First-principles data

trigonal AgTlGeF6 (P312, trigonal) | r2SCAN (remark: without LO-TO splitting) | highest zone-center phonon: 599 cm-1
KNO3 (R3m) | GW (G0W0@PBE) | calculated band gap: 7.10 eV
monoclinic NiAl (C2/m, monoclinic) | r2SCAN | formation energy: -0.61 eV/atom [expt.: NiAl (Pm-3m): formation enthalpy -28.1 kcal/mol (298 K)]
Mo2RhCo (Pmmm) | r2SCAN | formation energy: 0.01 eV/atom
BeCd3O4 (I-42m) | MACE-MPA-0 (machine-learned potential) | elastic constant C44: 45.15 GPa | Poisson's ratio (Hill average): 0.364 | longitudinal speed of sound in a polycrystal: 5.048 km/s | transverse speed of sound in a polycrystal: 2.333 km/s | elastic Debye temperature: 327.4 K
rhombohedral CdIn2SiO6 (R3, rhombohedral), +2.25% biaxial strain in the (0001) plane, other dimensions held | r2SCAN | mean distance to the nearest neighbour: 1.939 Å | shortest distance from O to its first shell of neighbours: 1.822 Å | longest distance from O to its first shell of neighbours: 1.863 Å
MgTlBiCl6 (P312) | LDA (remark: doubtful: it relaxed to a cell whose proportions differ from the given one's by over 8%) | bulk modulus: 24 GPa
rhombohedral LiYSSe (R3m, rhombohedral) | r2SCAN | calculated smallest direct gap: 3.247 eV
monoclinic ordered In2Se2.5S0.5 (Cm, monoclinic), +2.4% uniaxial strain along [010], other dimensions held | PET-OMat-S+D3(BJ) (machine-learned potential) (remark: without LO-TO splitting) | highest zone-center phonon: 276 cm-1
monoclinic Pb2O3 (P2_1/c, monoclinic), +2% uniaxial strain along [100] | HSE06 | calculated band gap: 1.97 eV
AlB2-type MoB2 | HSE06 | density of states within about 0.2 eV of the Fermi level: 0.396 states/eV per atom | mean Fermi velocity: 7.654 10⁵ m/s
tetragonal K2SrSnS4 (I-42m, tetragonal), -1.5% biaxial strain in the (001) plane | r2SCAN (remark: without LO-TO splitting) | highest zone-center phonon: 333 cm-1
tetragonal LiFeBr4 (I-4, tetragonal) | PBEsol | volume: 30.5 Å³/atom
orthorhombic In2SnTeO8 (Cmmm, orthorhombic), at 4 GPa | HSE06 | calculated smallest direct gap: 2.752 eV
GaAl2N3 (P-3m1), at 8 GPa | HSE06 | calculated smallest direct gap: 5.851 eV [expt.: GaAl2N3 (alloy, P63mc): band gap 4.87 eV (film, optical transmittance and reflectance)]
orthorhombic CrMo2Os6Si3 (Immm, orthorhombic) | LDA (remark: doubtful: it includes the strain energy of another functional's geometry) | formation energy: -0.03 eV/atom
tetragonal CuSbSiTe4 (I-4, tetragonal) | PBEsol | formation energy: 0.06 eV/atom
tetragonal CsZn4P2As (P4/mmm, tetragonal) | PBEsol+SOC | formation energy: -0.29 eV/atom
TiV2Ru (Immm) | AM05 | volume: 13.6 Å³/atom
tetragonal CaFeO4 (I-4, tetragonal), on the lattice of CaRuO4 | MS-PBEl | magnetic moment: 0.00 μB/atom
RhCu5 (R32) | HSE06 | density of states within about 0.2 eV of the Fermi level: 0.296 states/eV per atom
tetragonal AgScS2 (P-4m2, tetragonal) | CAM-B3LYP | volume: 24.8 Å³/atom
trigonal Cs2LiAlF6 (P-3m1, trigonal), on the lattice of Cs2LiRhF6 | r2SCAN | mean distance to the nearest neighbour: 2.106 Å | mean distance from the Al site to its 6 nearest neighbours: 1.820 Å
cubic CsLiSO4 (F-43m, cubic), on the lattice of CsLiSeO4 | HSE06+BSE | binding energy of the lowest direct exciton: 1.456 eV | refractive index at 589 nm with excitons: 1.583